Task: estimate the RPBE result for SiGe (P6$_3$mc, #186).
Answer: calculated width of the largest electronic gap close to E$_F$ 0.460 eV and calculated energy of the lowest unoccupied state relative to the highest occupied state 0.460 eV
As measured, Si0.5Ge0.5 (alloy, amorphous) has an optical gap of 1.45 eV (film, hydrogenated a-Si,Ge:H, about 50 at.% Ge, glow discharge, Tauc plot).

Q: What does rVV10 give for MnPS$_3$ (C2/m, #12) (remark: not the ground state)?
A: The total magnetic moment per atom is 1.00 Bohr magnetons per atom.

Q: What does PBEsol give for the (10$\bar{1}$0) face of HfMoP (P$\bar{6}$2m, #189) (12.0 Å slab)?
A: The electron work function is 3.63 eV.

Task: estimate the PET-OMat-S (machine-learned potential) result for MnZn$_3$S$_4$ (Pm$\bar{3}$m, #221).
Answer: polycrystalline transverse sound velocity 2.906 km/s and Debye temperature (elastic) 377.1 K

Task: estimate the PBEsol result for a two-dimensional (2D) nanosheet of Sn$_2$GeSSe$_5$ (remark: doubtful).
Answer: ionization potential (IP) 5.93 eV

Q: What does PBEsol give for the (1 1 0) face of ZnTe (17.2 Å slab)?
A: The ionization potential (IP) is 5.12 eV.
Measurements on it find an ionisation energy of 5.76 eV ((110) face).

Task: estimate the AM05 result for TiSi (Cmmm, #65) (remark: doubtful: it includes the strain energy of another functional's geometry).
Answer: E$_f$ -0.65 eV atom⁻¹
Experimentally, TiSi (orthorhombic, Pnma) has a formation enthalpy of -39.2 kcal/mol.

Q: What does PBEsol give for the (11$\bar{2}$0) face of CdSe (P6$_3$/mmc, #194) (10.2 Å slab)?
A: The ionization potential (IP) is 5.60 eV.
When CdSe (P63mc) is measured, the ionisation energy is 6.65 eV.

Task: estimate the PBE result for Ga$_4$GeS$_8$ (C2/m, #12).
Answer: cell length a 17.98 angstrom, length of lattice vector b 3.583 angstrom and c-axis length 12.87 angstrom

Q: What does MEAM (force field) give for the (1 0 1) face of fct CoPt (10.9 Å slab)?
A: The surface energy per unit area is 1.93 J m⁻².

Q: What does PBEsol give for a neutral O vacancy (site 2 of 4) in LuScSi2O7 (C2) (33-atom cell)?
A: The max. displacement of host atoms is 0.469 angstrom.

Q: What does LDA give for the (100) surface of CdZn4Se5 (I-4m2) (4.1 Å film) (remark: doubtful: it includes the strain energy of another functional's geometry)?
A: The surface energy per unit area is 0.41 J m⁻².

Q: What does r2SCAN give for TiZrCN (P4mm, #99)?
A: The near-Fermi-level density of states (DOS, window half-width ≈ 0.4 eV) is 0.240 states/eV per atom.

Q: What does PET-MAD-S 1.6 (machine-learned potential) give for a neutral tungsten-on-niobium antisite (W$_{Nb}$) in a sheet of NbWS$_4$ (vs. pure elements, 36 atoms/cell)?
A: The E$_f$ is 0.72 eV.

Task: estimate the SevenNet-l3i5 (machine-learned potential) result for a neutral iron vacancy (V$_{Fe}$) (next to 4 Ni and 8 Pt) in Fe$_2$Pt$_3$Ni$_3$ (P$\bar{4}$m2, #115) (vs. pure elements, 32 atoms/cell).
Answer: E$_f$ 1.17 eV

Task: estimate the HSEsol result for a sheet of PtS2 (P-3m1) (2 layers).
Answer: calculated minimum direct band gap 1.860 eV